CSnV2 MAX phase | HSE (remark: without LO-TO splitting) | maximum zone-center phonon frequency (no LO-TO splitting): 696 1/cm
B2LaN2Pt2Y (space group P4mm, #99) | r²SCAN | intrinsic resistivity at 300 K: 35.6 μΩ·cm
O4WZn (space group P2/c, #13), ε_[001] = +1.2%, uniaxial | r²SCAN | strain-induced change in total energy: 1.038 meV atom⁻¹ | tension-positive uniaxial stress: 2.534 GPa
ScNbO4 (space group C2/m), +2.4% biaxial strain in the (001) plane, other dimensions held | GW (G0W0 from PBEsol) | calculated bandgap: 5.04 eV; vs experiment: unstrained ScNbO4 (monoclinic wolframite-type, P2/c): band gap = 4.8 eV (powder, UV-vis diffuse reflectance)
NbRhSi (space group F-43m, #216) | r²SCAN | frequency of the lowest Γ-point optical mode (negative values denote imaginary frequencies): 248.9 1/cm | lattice thermal conductivity at 300 K, averaged over x, y and z: 43.49 W m-1 K-1 | isotropic average of the lattice thermal conductivity tensor at 300 K in the absence of isotopic disorder: 43.72 W m-1 K-1
ZrAuAl (space group F-43m) | r²SCAN | effective mass of electrons: 0.41 mₑ
CaHfN2 (space group P4/nmm, #129) | mBEEF | calculated minimum vertical band gap: 2.186 eV
ordered Hf0.25Zr0.75Zn (space group Im-3m, #229) | HSE | atomic volume: 18.4 Å³/atom
Cu3HfS4 (space group I-42m, #121) | HSE | calculated bandgap: 0.00 eV
Sb2Se5Sn2 (space group Cm, #8) | HSE | atomic volume: 28.6 Å³/atom
YAuSe2 (space group C2/m) | HSE | E_form: -1.36 eV atom⁻¹
CrMoTa4Ti4 (space group P-1, #2), -3.6% (001) biaxial strain, out-of-plane dimension fixed | GGA-PBEsol | frequency of the lowest Γ-point optical mode (negative values denote imaginary frequencies): 103.7 1/cm